{"formula": "Ga3AlAs4", "sg": "P3m1", "xc": "PBE", "calculated minimum vertical band gap [eV]": 0.405, "experimental value": "Ga0.75Al0.25As (alloy, F-43m): band gap 1.81 eV (film, 300 K, direct, reflectivity)"}
{"formula": "BaSrTi2O6 (BST 50/50)", "sg": "Cm", "xc": "PBE", "cell parameter a [Å]": 5.680, "lattice parameter b [Å]": 5.659, "lattice constant c [Å]": 8.035, "crystal density [g cm⁻³]": 5.358, "avg. NN distance rNN [Å]": 2.050, "conventional unit-cell parameter β [deg]": 90.35}
{"formula": "HgCd4Te5", "sg": "I-4", "case": "with the lattice vectors of HgZn4Te5", "xc": "HSE06@PBE", "calculated minimum vertical band gap [eV]": 1.608, "experimental value": "unstrained HgCd4Te5 (alloy, F-43m): band gap 1.05 eV (300 K, optical transmission)"}
{"formula": "Mn2STe", "sg": "Cm", "xc": "r2SCAN", "net spin moment [μ_B/atom]": 0.00}
{"formula": "KBiSn2O6", "sg": "Amm2", "case": "+1% uniaxial strain along [010]", "xc": "LDA", "hole effective mass (harmonic mean over directions) [m_e]": 1.614}
{"formula": "TiIrCo2Si4", "sg": "Pm", "case": "at 16 GPa", "xc": "PBEsol", "maximum first-shell bond length around titanium [Å]": 2.727, "ΔV/V0 [%]": -6.716}
{"formula": "NbWS2Se2", "sg": "P-6m2", "case": "+1% equibiaxial strain in (0001)", "xc": "LDA (VWN)", "N(E) within ~0.2 eV of EF [states/eV per atom]": 0.499}
{"formula": "beta-copper monochloride", "xc": "PBEsol+SOC", "calculated E_gap [eV]": 0.39, "experimental value": "CuCl (γ, cubic): band gap 3.4 eV (direct, at low temperature)"}
{"formula": "Al2GeSiO7", "sg": "Cm", "case": "under biaxial strain of -2.25% in the (001) plane, other dimensions fixed", "xc": "rigid-ion Morse (force field)", "elastic strain energy [meV/atom]": 15.78, "average of the two in-plane principal stresses (tension taken as positive) [GPa]": -11.55}
{"formula": "Rb2CrTlF6", "sg": "Fm-3m", "xc": "vdW-DF-cx", "calculated E_gap [eV]": 2.17}
{"formula": "MnNiSe2", "sg": "P-3m1", "xc": "PBE+SOC", "net spin moment [μ_B/atom]": 0.77}
{"formula": "SnCd3Se2Te2", "sg": "Pm", "xc": "rVV10", "formation enthalpy [eV/atom]": -0.37}
{"formula": "LiAgIn2Se4", "sg": "I-4", "xc": "WC", "electron effective mass [m_e]": 0.11}
{"formula": "Sc4HfGeSi2O14", "sg": "Cm", "xc": "r2SCAN", "formation enthalpy [eV/atom]": -3.36}
{"formula": "GdCuPb", "sg": "P63/mmc", "xc": "LDA (VWN)", "remark": "doubtful", "N(E) within ~0.2 eV of EF [states/eV per atom]": 0.527, "electron spin polarization in an energy window around EF [%]": -34.32}
{"formula": "MnS (manganous sulfide)", "sg": "R-3m", "case": "with the lattice vectors of MnSe", "xc": "LDA", "max. atomic spin moment ms [Bohr magnetons]": 4.252, "experimental value": "unstrained MnS (α, Fm-3m): ordered moment 5 μB (for Mn, low temperature, neutron diffraction)"}